At the DFT (r2SCAN) level, monoclinic ordered W₀.₇₅Mo₀.₂₅Si₂ (space group C2/m) (+3% isotropic strain within the (010) plane) shows a N(E) within ~0.4 eV of E_F of 0.122 states/eV per atom.
According to PET-OMat-S (machine-learned potential), rhombohedral ordered Mg₀.₂₅Cd₀.₇₅S₀.₇₅Se₀.₂₅ (space group R3m) has a lowest optical phonon frequency at Γ (imaginary shown as negative) of 31.30 cm^-1.
According to DFT (PBEsol), monoclinic CdSn₂GeO₄ (space group Cm) has an orientationally averaged effective hole mass (harmonic average) of 1.564 m_0.
At the HSE06@PBE level, orthorhombic ordered InSe₀.₅S₀.₅ (space group Pmn2₁) shows a calculated direct band gap of 1.987 eV.
According to MACE-MPA-0 (machine-learned potential), Pb2SnTiS6 (space group Amm2) has a volume per atom of 30.6 Å^3/atom.
At the MACE-MPA-0 (machine-learned potential) level, cubic cobalt diantimonide (space group Pa-3) shows a formation enthalpy of -0.07 eV per atom. Experiment gives CoSb2 (P21/c) a formation enthalpy of -54 kJ/mol (298 K).
According to DFT (PBE), simple cubic antimony (remark: doubtful) has a volume per atom of 30.1 Å^3/atom. As measured, it has a volume of 31.55 Å³/atom (diffraction).
At the DFT (r2SCAN) level, ZrTiO4 (space group P21/m) (at 6 GPa) (remark: doubtful: the cell's symmetry or starting geometry may have kept it from a lower structure) shows an orientationally averaged effective hole mass (harmonic average) of 2.004 m_0.
According to DFT-LDA, wurtzite cadmium telluride (space group P6₃mc) has a lowest optical phonon frequency at Γ (imaginary shown as negative) of 26.96 cm^-1.
At the PBE+D3(BJ) level, a freestanding sheet of CuSnO₂ (uniaxial Δa/a_0 = +2%, with a the shortest lattice vector) (remark: doubtful) shows a N(E) within ~0.2 eV of E_F of 0.245 states/eV per atom and an E_strained − E_unstrained of 2.343 meV atom⁻¹.
According to DFT (PBEsol), Al3Sb2As (space group P3m1) has an elastic stiffness coefficient c13 of 31.84 GPa, an elastic stiffness coefficient c33 of 113.9 GPa and an elastic stiffness coefficient c44 of 27.59 GPa.
At the DFT (PBE) level, cubic Dy₃Fe₆Ga₂ (space group Im-3m) shows a formation enthalpy of -0.20 eV per atom.